Computed values

According to r²SCAN, ordered K0.5Li0.5Ta0.5Nb0.5O3 in R3 has a theoretical band-gap energy of 3.09 eV.

According to HSE06, ordered Ga0.5Al0.5N in Pmn21 has a theoretical band-gap energy of 4.21 eV.

In experiments on Ga0.25Al0.75N (alloy, wurtzite, P63mc), the band gap is 5.25 eV (film, 300 K, deep-UV photoluminescence). According to HSE06@PBE, ordered Ga0.25Al0.75N in P3m1 (ε_[0001] = -0.8%, uniaxial) has a theoretical band-gap energy of 4.79 eV.

In the lab, unstrained WO3 (P21/c) shows a band gap of 2.7 eV. According to HSE06@PBE, WO3 in Cmcm ((010) in-plane biaxial strain of +1.6%) has a theoretical band-gap energy of 2.78 eV.

According to HSE06, ordered LiTa0.5Nb0.5O3 in R3 (ε_[11-20] = -4.5%, uniaxial) has a theoretical band-gap energy of 4.91 eV.

According to HSE06@PBE, TlAlPAs in R3m has a theoretical band-gap energy of 0.78 eV.

At the r²SCAN level, a 2D form of GeBi2Se2Te2 shows a theoretical band-gap energy of 0.37 eV.

At the AM05 level, FeSi-type CoSi shows a theoretical band-gap energy of 0.00 eV.

According to PBE, ordered Sn0.0625Si0.4375Ge0.5 in Pm ((100) in-plane biaxial strain of +2%) has a theoretical band-gap energy of 0.24 eV.

Experiment gives HfSiO4 (amorphous) a band gap of 6.0 eV. At the PBEsol level, HfSiO4 in P4/mmm shows a theoretical band-gap energy of 0.00 eV.

According to LDA, Co6ZrSiGe5 in P6mm has a theoretical band-gap energy of 0.00 eV.

According to PBE, ordered W0.5Mo0.5 in Cmme ((001) in-plane biaxial strain of +1.6%) has a theoretical band-gap energy of 0.00 eV.

According to LDA, Hf4PtZn in C2/m has a theoretical band-gap energy of 0.00 eV.

According to r²SCAN, Nb2CN in P4/mmm (+1.5% uniaxial strain along [100]) has a theoretical band-gap energy of 0.00 eV.

According to HSE06, In2AlNP2 in P3m1 has a theoretical band-gap energy of 0.00 eV.

At the vdW-DF level, Ta2ZrCN2 in Cm shows a theoretical band-gap energy of 0.00 eV.

At the HSE06@PBE level, ordered CdS0.5Se0.5 in P3m1 ((0001) in-plane biaxial strain of -0.5%) shows a theoretical band-gap energy of 1.44 eV.

At the PBEsol level, Zn2Sn3O8 in C2/m shows a theoretical band-gap energy of 1.38 eV.

According to HSE06@PBE, Sr2HfSnO6 in I4/m ((001) in-plane biaxial strain of -1.5%) has a theoretical band-gap energy of 6.21 eV.

At the r2SCAN+D3(BJ) level, Ge-II shows a theoretical band-gap energy of 0.00 eV.

According to HSE06, BiSbSeTe2 in C2/m (+3% (100) biaxial strain, out-of-plane dimension fixed) (remark: doubtful: the gap is so narrow that the bands may be crossed or inverted) has a theoretical band-gap energy of 0.10 eV.

At the optB88-vdW level, ordered In0.375Ga0.375Al0.25As in P3m1 shows a theoretical band-gap energy of 0.00 eV.

According to HSE06@PBE, ordered Sn0.5Si0.5O2 in Pmmm (under 10 GPa pressure) has a theoretical band-gap energy of 3.83 eV.

At the PBEsol level, ordered GaP0.2As0.6Sb0.2 in Cm shows a theoretical band-gap energy of 0.32 eV.